Simulation summary

compound; space group; method; remark; result; measured
Sn (110) on top of Na2S (111); -; r²SCAN+rVV10 with HSE06 band edges; this method failed a lab check: a barrier's change between two metals on one substrate; "electron barrier 1.28 eV; hole barrier 2.30 eV"; -
Ag2F (01-11)/SnO2 (100) interface; -; r²SCAN+rVV10; -; "shortest distance across 2.02 Å; interface dipole -1.40 eV"; -
Fm-3m Al(100) on Fm-3m K2S(111), fit 2; -; r²SCAN+rVV10; -; "shortest distance across 3.52 Å; interface dipole 1.16 eV"; -
Ta3N; C2/c; r²SCAN; -; bulk modulus 263 GPa; -
PtS2/MoxW1−xS2 (x = 0.25) heterobilayer; -; r²SCAN+rVV10 with HSE06 band edges; this method failed a lab check: barrier for holes; hole barrier from the lower sheet into the upper 0.929 eV; -
Mg2NF (001)/KErS2 (10-14) interface; -; r²SCAN+rVV10; -; "work of separation 1.23 J/m²; shortest distance across 2.33 Å; interface dipole 0.359 eV"; -
GaAs0.5Sb0.5/Al0.3125Ga0.6875As0.625Sb0.375 on InP(001); -; HSE06 with spin–orbit coupling; -; "electron barrier from the first layer into the second 0.181 eV; hole barrier from the first layer into the second 0.160 eV; calculated first layer's gap 0.741 eV; calculated second layer's gap 1.08 eV"; -
Ge/AlxGa1−xAs (x = 0.125) heterojunction, (110) orientation, at the in-plane lattice constant of GaAs; -; HSE06 with spin–orbit coupling; this method failed a lab check: barrier for electrons; electron barrier from the first layer into the second 0.0553 eV; -
Lu2Mo4Ga3C3; Cmcm; r²SCAN; -; "density 9.39 g/cm³; energy above competing phases -61 meV/atom; cohesive energy 5.66 eV/atom; states at Fermi level 0.40 per eV per atom"; -
VW2Co; P4/mmm; GGA-PBEsol; -; magnetic moment 0.0 μB/atom; -
In0.5625Al0.125Ga0.3125As/AlAs1−xSbx (x = 0.5) heterojunction, (001) orientation, at the in-plane lattice constant of InP; -; HSE06 with spin–orbit coupling; -; "electron barrier from the first layer into the second 0.811 eV; hole barrier from the first layer into the second -0.0156 eV; calculated first layer's gap 0.771 eV; calculated second layer's gap 1.57 eV"; -
InSe (0001) [P63/mmc]/Pb3O4 (110) interface; -; r²SCAN+rVV10; -; "work of separation 0.248 J/m²; shortest distance across 3.13 Å; interface dipole 0.0713 eV"; -
bcc W (100)/TaB (010) interface; -; r²SCAN+rVV10; -; "work of separation 9.23 J/m²; shortest distance across 2.46 Å; contact potential -0.193 eV"; -
Ru (10-10)/BiOCl (001) interface; -; r²SCAN+rVV10; this method failed a lab check: work of separation; work of separation 0.759 J/m²; -
BeTe (110)/tetragonal PbTiO3 (100) heterojunction; -; r²SCAN+rVV10 with HSE06 band edges; -; "valence offset (film less substrate) 1.41 eV; conduction offset (film less substrate) 0.936 eV"; -
R-3m Sb(0001) on P-3m1 CaI2(0001); -; r²SCAN+rVV10; -; "shortest distance across 4.20 Å; interface dipole 0.292 eV"; -
SnS2 (0001)/GaS (0001) heterojunction; -; r²SCAN+rVV10 with HSE06 band edges; -; "valence offset (film less substrate) -1.13 eV; conduction offset (film less substrate) -1.13 eV"; -
AlN (11-20)/orthorhombic BiVO4 (010) interface; -; r²SCAN+rVV10; -; "work of separation 2.12 J/m²; shortest distance across 1.79 Å; interface dipole -1.08 eV"; -
Zr2Si; I4/mcm; r²SCAN; -; volume 19 Å³/atom; volume = 19.29 Å³/atom (diffraction)
Fm-3m Cu(100) on Fm-3m MgO(100), fit 2; -; r²SCAN+rVV10; -; "shortest distance across 2.20 Å; interface dipole 1.53 eV"; -
MgS/Zn0.375Mg0.625S0.5625Te0.4375 heterojunction, (110) orientation, at the in-plane lattice constant of GaAs; -; HSE06 with spin–orbit coupling; -; "electron barrier from the first layer into the second -0.145 eV; hole barrier from the first layer into the second -1.88 eV; calculated first layer's gap 4.53 eV; calculated second layer's gap 2.51 eV"; -
amorphous HfSiO4 with a CaLa metal gate; -; r²SCAN; "a learned potential made the glass; this method failed a lab check: effective work function on HfO₂"; effective work function 3.65 eV; -
Ir (100)/ZnO (11-20) interface; -; r²SCAN+rVV10; this method failed a lab check: work of separation; work of separation 2.12 J/m²; -
NdSF (001)/Si (111) interface, fit 4; -; r²SCAN+rVV10; -; shortest distance across 2.26 Å; -
TiO2 (100) [P42/mnm]/As2SO6 (001) interface; -; r²SCAN+rVV10; -; "work of separation 0.375 J/m²; shortest distance across 2.25 Å; interface dipole 0.892 eV"; -
AgNbO3/CaHfO3 heterojunction, (001) orientation, at the in-plane lattice constant of AgNbO3; -; a dielectric-dependent hybrid with spin–orbit coupling; this method failed a lab check: barrier for electrons; electron barrier from the first layer into the second 3.29 eV; -
MgI2 (01-11)/OsSb2 (010) heterojunction; -; r²SCAN+rVV10 with HSE06 band edges; -; "valence offset (film less substrate) -1.21 eV; conduction offset (film less substrate) 2.04 eV"; -
Mo (111)/CdCl2 (0001) interface; -; r²SCAN+rVV10; -; "shortest distance across 2.68 Å; interface dipole -0.00938 eV"; -
GaAs0.3125Sb0.6875/In0.25Al0.75As on In0.35Ga0.65As(001); -; HSE06 with spin–orbit coupling; -; "electron barrier from the first layer into the second 0.100 eV; hole barrier from the first layer into the second 1.08 eV; calculated first layer's gap 0.702 eV; calculated second layer's gap 1.88 eV"; -
Fm-3m Pt(111) on P63/mmc Hf(0001); -; r²SCAN+rVV10; -; "work of separation 6.08 J/m²; shortest distance across 2.53 Å; contact potential 1.26 eV"; -
In0.125Ga0.875N/Al0.625Ga0.375N on GaN(0001); -; HSE06 with spin–orbit coupling; -; "electron barrier from the first layer into the second 1.06 eV; calculated first layer's gap 2.75 eV; calculated second layer's gap 4.31 eV"; -
LiHf3Re2; P-3m1; GGA-PBEsol; -; bulk modulus 167 GPa; -